MoB2S4(11-22) surface in P-6m2, No. 187 by r2SCAN+rVV10 => γ_surf 1.42 J m⁻²
TlSb in Fm-3m by r2SCAN => magnetic moment 0.00 μB/atom
zinc oxide (ZnO) in Cmc2_1, No. 36, temperature: 300 by Boltzmann equation in PET-MAD, on a structure that the potential relaxed and DFT didn't => average κ_L at room temperature (MLIP, BTE) 14.98 W/m-K, MLIP-BTE lattice thermal conductivity κ_L in the best-conducting direction at room temperature 16.70 W/m-K, lowest directional lattice thermal conductivity at room temperature from the Boltzmann transport equation with a machine-learning interatomic potential 13.27 W/m-K, κ_L,max/κ_L,min at room temperature (MLIP, BTE) 1.26, directionally averaged lattice thermal conductivity κ_L of the isotopically pure crystal at room temperature from the phonon BTE with an ML potential 15.64 W/m-K, average phonon linewidth-to-frequency ratio at room temperature from the Boltzmann transport equation with a machine-learned interatomic potential 1.72 %; vs measured: ZnO (P63mc): thermal conductivity = 60 W/(m K) (ceramic, 298 K, 0.5% porosity)
NbTlSe3 in P2_1/c, No. 14 by r2SCAN+rVV10 => magnetic moment 0.00 μB/atom
LiSi2As3 in Cmc21 by r2SCANh => calculated E_g^dir 2.20 eV, calculated band-gap energy (incl. SOC) 1.82 eV, ρ 3.70 g/cm^3, decomposition energy (negative if stable) 28 meV atom⁻¹
In9O8 in Fm-3m, (331) surface by r2SCAN => electron work function 4.32 eV
pyrochlore yttrium dititanate in Fd-3m, No. 227 by r2SCAN => formation energy -3.65 eV atom⁻¹; vs measured: formation enthalpy = -3870 kJ/mol (powder, 298.15 K, oxide melt solution calorimetry)
Nb6Si5 in Ibam, No. 72 by r2SCAN => transport spin polarization (negative if minority spins dominate) 0.00 %, min. plasma freq. over all directions 2.01 eV, max. eigenvalue of the ω_p tensor 2.94 eV, resistivity × mean free path (ρλ) 23.6 10⁻¹⁶ Ω m², ρλ along the best axis 18.9 10⁻¹⁶ Ω m², resistivity times electron mean free path along the axis where the product is largest 33.0 10⁻¹⁶ Ω m²
CaLi4Ge4 in Cmmm, No. 65, no spin by r2SCAN => formation energy -0.26 eV atom⁻¹
ScTi2B6 in P6/mmm by r2SCAN => average volume per atom 9.0 Å^3/atom
HgBS in P-3m1, No. 164 by r2SCAN+rVV10 => ρ 7.73 g/cm^3, decomposition energy (negative if stable) 43 meV atom⁻¹, cohesive energy per atom 3.66 eV atom⁻¹, DOS at the Fermi level 0.05 per eV per atom
Al3Ga2Sr4Ge18 in P23, No. 195 by r2SCAN => average volume per atom 23.0 Å^3/atom
Ge2SiO6 in P4_2/mnm, No. 136, temperature: 300 by Boltzmann equation in r2SCAN => mean κ_lat at room temperature obtained by solving the phonon Boltzmann equation with r2SCAN force constants 36.37 W/m-K, lattice thermal conductivity along the least conductive direction at room temperature (r2SCAN) 33.4 W/m-K, anisotropy factor κ_lat(max)/κ_lat(min) at room temperature from the BTE with the r2SCAN meta-GGA 1.27, mean fractional phonon linewidth at room temperature from r²SCAN Boltzmann transport calculations 0.74 %, r2SCAN BTE coherent share of κ_lat at room temperature 1.36 %
Ta2Zr2Ca3O12 in P-1, No. 2 by r2SCAN => high-frequency relative permittivity 4.46, lowest zone-center optical phonon frequency 57 cm-1, maximum phonon frequency ω_max at Γ (with NAC) 867 cm-1, mean wavenumber of the polar vibrational modes 111 cm-1, minimum principal static dielectric constant ε_s,min 47.0
HfBr2 in P63/mmc, carriers: holes by full matrix elements in PBEsol, on HSE06's bands => hole mobility μ_h (full matrix elements) 880 cm² V⁻¹ s⁻¹
Sn3AgPt2Th2Tm in Amm2, No. 38 by r2SCAN+rVV10 => shear modulus 40 GPa, Young's modulus 108 GPa